{"formula": "CaGa2Se4", "sg": "I422", "xc": "DFT-LDA", "remark": "without LO-TO splitting", "maximum zone-center phonon frequency (no LO-TO splitting) [cm^-1]": 292}
{"formula": "Ba₆Sr₂MgCa₃", "sg": "Imm2", "case": "+0.75% strain applied along the [100] axis", "xc": "PET-MAD-S 1.6 (machine-learned potential)", "strain energy [meV/atom]": 0.127, "uniaxial stress (tension positive) [GPa]": 0.107}
{"formula": "H₄NF", "sg": "P4̄3m", "case": "sheared by +4.5% between the [110] and [001] axes", "xc": "DFT-LDA", "remark": "without LO-TO splitting", "maximum zone-center phonon frequency (no LO-TO splitting) [cm^-1]": 3013, "measured": "unstrained H4NF (P63mc): highest zone-centre phonon 2876 cm⁻¹ (powder, Raman spectroscopy)"}
{"formula": "Zn₂OS", "sg": "Cm", "xc": "GW (G0W0@r2SCAN)", "calculated E_gap [eV]": 2.4, "measured": "ZnO0.5S0.5 (alloy): band gap 2.6 eV (films by pulsed laser deposition and ALD)"}